Simulation summary

1. AlAsO4 in P3121, #152: DFT-PBE V/N 14.6 Å³/atom [experiment: volume = 13.61 Å³/atom (173 K, diffraction)]
2. HfN4V2W in P3m1, #156: DFT-PBEsol V/N 9.6 Å³/atom
3. RhCuAl4 in P4/mmm, at 5 GPa: DFT-PBEsol V/N 15.8 Å³/atom
4. theta-Al2O3, (001) plane strained biaxially by -3%: DFT (r2SCAN) V/N 9.0 Å³/atom [experiment: unstrained Al2O3 (C2/m): volume = 9.37 Å³/atom (diffraction)]
5. BZrN2Cl in I-4m2: DFT-PBEsol V/N 13.5 Å³/atom
6. Ba3O9PbTi2 in Amm2, #38, at 4 GPa: DFT-PBE V/N 13.7 Å³/atom
7. A15 Nb3Ge in Pm-3n: MACE-MPA-0 (machine-learned potential) V/N 17.1 Å³/atom [experiment: volume = 17.25 Å³/atom (diffraction)]
8. Ba2TiSnO6 in P4/mmm, +1% uniaxial strain along [001]: rigid-ion Morse (force field) V/N 13.5 Å³/atom
9. InPbSi in P63/mmc, #194: PET-MAD-S 1.6 (machine-learned potential) V/N 24.7 Å³/atom
10. MgO in Fm-3m, -1.5% uniaxial strain along [110]: PBE+D3(BJ) V/N 9.2 Å³/atom [experiment: unstrained MgO (Fm-3m): volume = 9.34 Å³/atom (diffraction)]
11. ferroelectric LiNbO3: PET-OMat-S+D3(BJ) (machine-learned potential) V/N 10.7 Å³/atom [experiment: volume = 10.55 Å³/atom (diffraction)]
12. Ag2BaGeS4 in I-42m, #121, (001) plane strained biaxially by +3%: DFT-PBE V/N 25.2 Å³/atom [experiment: unstrained Ag2BaGeS4 (I-42m): volume = 23.36 Å³/atom (diffraction)]
13. N2NbZr in P4/mmm, #123, (001) plane strained biaxially by +2.4%: MACE-MPA-0 (machine-learned potential) V/N 12.0 Å³/atom
14. Cu2InO4Sc in P-3m1, #164: DFT (r2SCAN) V/N 13.2 Å³/atom
15. Ag3Au3Sn2 in R3m, #160: PET-OMat-S (machine-learned potential) V/N 19.8 Å³/atom
16. Al in Im-3m, #229: PBEsol+D3(BJ) V/N 15.9 Å³/atom [experiment: Al (Fm-3m): volume = 16.41 Å³/atom (diffraction)]
17. Sr3V2O8 in R-3m, +1.2% uniaxial strain along [0001]: MACE-MPA-0 (machine-learned potential) V/N 14.7 Å³/atom [experiment: unstrained Sr3V2O8 (R-3m): volume = 14.10 Å³/atom (diffraction)]
18. hexagonal Gd2O3 in P-3m1, #164, uniaxially strained by +2.4% along [0001]: SevenNet-0+D3(BJ) (machine-learned potential) V/N 14.3 Å³/atom [experiment: unstrained Gd2O3 (Ia-3): volume = 15.70 Å³/atom (diffraction)]
19. LaYO3 in P3m1, +2.25% biaxial strain in the (10-10) plane: MACE-MPA-0 (machine-learned potential) V/N 15.5 Å³/atom
20. H2KO3PS in Cm, #8, (010) plane strained biaxially by -0.5%: PET-MAD-S 1.6 (machine-learned potential) V/N 14.2 Å³/atom [experiment: unstrained H2KO3PS (Cm): volume = 14.40 Å³/atom (293 K, diffraction)]
21. α-Si3Ta5 in I4/mcm, #140, (001) plane strained biaxially by +0.5%: DFT (LDA) V/N 15.5 Å³/atom [experiment: unstrained Si3Ta5 (I4/mcm): volume = 15.76 Å³/atom (diffraction)]
22. SeTeZn2 in P3m1, #156: DFT (LDA) V/N 24.6 Å³/atom
23. TiPtSe4 in P-3m1, +2% biaxial strain in the (0001) plane: GFN1-xTB (tight binding) (remark: doubtful: it relaxed to a cell whose proportions differ from the given one's by over 8%) V/N 19.3 Å³/atom
24. In2NP in P3m1, #156: PBE+D3 (remark: doubtful) V/N 20.9 Å³/atom